Computed values

Experiment gives CaSn(BO3)2 (R-3) a volume of 10.96 Å³/atom (diffraction). When CaSn(BO3)2 (R-3) is calculated with r2SCAN meta-GGA, the V/N is 11 Å^3/atom.
Experiment gives NbBO4 (I41/amd) a density of 5.27 g/cm³ (zircon type, X-ray density). When schiavinatoite (NbBO₄) is calculated with r2SCAN meta-GGA, the density ρ is 5.23 g/cm^3, the formation energy ΔEcp relative to the most competing phases is -53 meV/atom and the cohesive energy is 6.80 eV atom⁻¹.
We ran r2SCAN+rVV10 on GdBi₃₁O₁₆Se₃₂ (P4mm, No. 99) and found that its modulus of elasticity in shear is 25 GPa and its Young's modulus is 66 GPa.
When ZnAl2 (P-3m1) is calculated with r2SCAN meta-GGA, the density ρ is 4.27 g/cm^3, the formation energy ΔEcp relative to the most competing phases is 18 meV/atom, the cohesive energy is 2.87 eV atom⁻¹ and the density of states at the Fermi level is 0.40 per eV per atom.
We ran r2SCAN meta-GGA on NiZr₂N₃ (P2₁/m, No. 11) (remark: the magnetic order is undecided) and found that its net magnetic moment μ is 0.2 μB/atom.
When AgTe(001) (P4̄2₁m, No. 113) is calculated with r2SCAN+D4, the surface formation energy is 0.2 J/m^2.
When K₈HO₃ (R3̄m, No. 166) is calculated with r2SCAN+rVV10, the net magnetic moment μ is 0.1 μB/atom.
We ran r2SCAN meta-GGA on RbKSi4O9 (P-1) and found that its net magnetic moment μ is 0.0 μB/atom.
We ran r2SCAN meta-GGA on Ca7Zn8Os(CO3)16 (R-3) and found that its V/N is 11 Å^3/atom.
We ran PBEsol against the same mixture relaxed again on Fe₂GaB₂ (Cmmm, No. 65) (compare: mixture) and found that its PBEsol energy relative to the mixture of competing phases is 55 meV/atom.
When magnesium fluosilicate (Fm3̄m, No. 225) is calculated with HSE06 hybrid DFT, the theoretical VBM–CBM gap is 10.0 eV.
We ran r2SCAN+rVV10 on K₄MgSi₂Se₂ (P4̄2m, No. 111) and found that its E_f is -0.7 eV atom⁻¹.
When Cs₅BaPd₉Se₁₂ (Cmme, No. 67) is calculated with r2SCAN meta-GGA (remark: the magnetic order is undecided), the maximum local magnetic moment is 0.15 μB, the magnetization is 0.00 T, the absolute DOS spin polarization at EF is 0.00 % and the min(E_non-FM) − EFM is -1 meV per magnetic atom.
We ran r2SCAN meta-GGA on Li₂₄MgZn₇P₄ (P3m1, No. 156) and found that its B0 is 40 GPa.
We ran HSE06 hybrid DFT on CoAl2VO6 (R3) and found that its theoretical smallest direct gap is 2.93 eV.
In experiments on SrZnO2 (Pnma), the volume is 13.90 Å³/atom (diffraction). When strontium zincate (P4/mmm, No. 123) is calculated with r2SCAN meta-GGA, the V/N is 14 Å^3/atom.
We ran r2SCAN+rVV10 on tetragonal CsAuI₃ perovskite(112) and found that its VBM depth below vacuum is 6.0 eV.
When Sr₂SnSe₄ (Ama2, No. 40) is calculated with r2SCAN+rVV10, the density ρ is 4.79 g/cm^3, the formation energy ΔEcp relative to the most competing phases is 13 meV/atom and the cohesive energy is 4.12 eV atom⁻¹.
When KGaTe₂ (I4/mcm, No. 140) is calculated with DD-r2SCANH with spin-orbit coupling, the theoretical VBM–CBM gap is 1.5 eV.
We ran r2SCAN meta-GGA on Cs₂Ba₄CuZn₄Ge₄Si₂₅ (P1, No. 1) and found that its V/N is 22 Å^3/atom.
We ran r2SCAN meta-GGA on LaIr₂Ga₂ (P4/nmm, No. 129) and found that its density ρ is 11.63 g/cm^3, its formation energy ΔEcp relative to the most competing phases is -24 meV/atom, its cohesive energy is 5.59 eV atom⁻¹ and its density of states at the Fermi level is 0.41 per eV per atom.
We ran r2SCAN meta-GGA on Ti₂Ag₃C(0001) (P3̄m1, No. 164) and found that its surface formation energy is 0.9 J/m^2.
When LiV2SbOF14 (Cc) is calculated with r2SCAN+U+rVV10, the V/N is 12 Å^3/atom.
We ran r2SCAN meta-GGA on ScVRu2 (Fm-3m) and found that its density ρ is 8.48 g/cm^3, its formation energy ΔEcp relative to the most competing phases is 21 meV/atom, its cohesive energy is 5.82 eV atom⁻¹ and its density of states at the Fermi level is 0.19 per eV per atom.